Simulation summary

Al5CoW2 (P4/mmm, tetragonal), under uniaxial strain of +0.5% in the [100] direction by DFT-PBEsol → unit cell dimension c 8.172 angstrom, density 8.157 g/cc, mean nearest-neighbor separation 2.645 angstrom, minimum first-shell coordination distance d_min of W 2.645 angstrom, distance from W to its farthest first-shell neighbor 2.846 angstrom, strain averaged over the two transverse directions -0.178 %
ZrSeTe (P-6m2, hexagonal), +2% [11-20] uniaxial strain, lateral dimensions fixed by PBE+D3(BJ) → mean nearest-neighbor separation 2.809 angstrom, minimum first-shell coordination distance d_min of Se 2.731 angstrom, distance from Se to its farthest first-shell neighbor 2.743 angstrom
NbNaO3 (R3m, rhombohedral) by B3LYP → calculated band gap 4.10 eV; vs measured: NbNaO3 (Pbcm): band gap 3.28 eV (approximate)
TaZrC2 (R-3m, rhombohedral), +3.6% shear, axes [0001] and [1-100] by DFT-PBE → mean nearest-neighbor separation 2.234 angstrom, minimum first-shell coordination distance d_min of Zr 2.288 angstrom, distance from Zr to its farthest first-shell neighbor 2.352 angstrom
Sb2Te3 (R-3m, rhombohedral), (0001)-plane biaxial strain: -1.5% by DFT (LDA) → lowest zone-center optical phonon frequency (negative if imaginary) 52.17 cm⁻¹
Cu3AgCo4 (I4/mmm, tetragonal), +2.4% [001] uniaxial strain, lateral dimensions fixed by DFT (LDA) → net spin moment 0.90 μB/atom
Ga5C3N (P63mc), on the lattice of Al5C3N by DFT-PBEsol → average electron effective mass 0.28 mₑ
GaAgOTe (R3m, rhombohedral) by DFT-PBEsol → density 7.116 g/cc, mean nearest-neighbor separation 2.520 angstrom, unit-cell edge length a 3.125 angstrom, unit cell dimension c 26.58 angstrom, average of the 6 shortest interatomic distances from the Te site 3.112 angstrom
SnVTi2Se8 (P-3m1, trigonal), (0001)-plane biaxial strain: -2.4% by PBE+D3(BJ) → density of states within about 0.4 eV of the Fermi energy 0.408 states/eV per atom, spin polarization near the Fermi level 25.13 %, maximum spin magnetic moment on a single atom 1.110 μ_B, energy difference ΔE with respect to the unstrained lattice 10.70 meV atom⁻¹, mean in-plane stress (negative in compression) -3.294 GPa
LiAuCu (Imma) by DFT-PBEsol → density of states within about 0.2 eV of the Fermi energy 0.300 states/eV per atom
WCoP (Pnma, orthorhombic), pressure: 6 GPa by DFT (LDA) → average volume per atom 11.5 Å³/atom
Cd3Zn3S5Te (P3m1) by Stillinger-Weber (force field) (remark: without LO-TO splitting) → ω_max(Γ) 441 cm⁻¹
moschelite (HgI) (I4/mmm) by r²SCAN+D3(BJ) → average volume per atom 35.9 Å³/atom; vs measured: volume 35.39 Å³/atom (diffraction)
AuFe3 (Pm-3m, cubic) by DFT (LDA) (remark: doubtful) → average electron speed at the Fermi level 3.327 10⁵ m/s
HgMnS2 (Cm), -2.4% biaxial strain in the (001) plane by DFT-PBE → unit-cell edge length a 6.803 angstrom, lattice parameter b 3.993 angstrom, unit cell dimension c 6.837 angstrom, density 5.716 g/cc, mean nearest-neighbor separation 2.412 angstrom, minimum first-shell coordination distance d_min of S 2.361 angstrom
AlPd3 (Pm-3m, cubic) by DFT-PBEsol → density of states within about 0.2 eV of the Fermi energy 0.780 states/eV per atom, average electron speed at the Fermi level 3.547 10⁵ m/s
WMo2 (Fmmm), -1% uniaxial strain along [001] by EAM (force field) → energy difference ΔE with respect to the unstrained lattice 1.705 meV atom⁻¹, σ (uniaxial, tension positive) -3.461 GPa
NiCdPb8 (C222), on the lattice of NiCdSn8 by DFT (r2SCAN) → density of states within about 0.2 eV of the Fermi energy 0.436 states/eV per atom
SiSe2 (Pa-3, cubic) by DFT (LDA) → density of states within about 0.4 eV of the Fermi energy 0.400 states/eV per atom, energy relative to the Ibam phase 291.4 meV atom⁻¹
NbTa2TiN4 (P2/m, monoclinic) by DFT (LDA) → density of states within about 0.2 eV of the Fermi energy 0.435 states/eV per atom
ReK2F4Cl2 (P4/mmm, tetragonal), pressure: 6 GPa by DFT-PBE → calculated band gap 0.00 eV
ScGe2NbO8 (I-4, tetragonal) by DFT-PBEsol → heat of formation -2.45 eV per atom
ordered Ti0.25Zr0.75O2 (P2/m, monoclinic) by DFT-PBEsol → calculated Eg (direct) 2.442 eV
Ag3Sb (Pmm2), +1% uniaxial strain along [001] by DFT-PBEsol → density of states within about 0.2 eV of the Fermi energy 0.280 states/eV per atom, average electron speed at the Fermi level 9.467 10⁵ m/s, energy difference ΔE with respect to the unstrained lattice 0.271 meV atom⁻¹, σ (uniaxial, tension positive) 0.556 GPa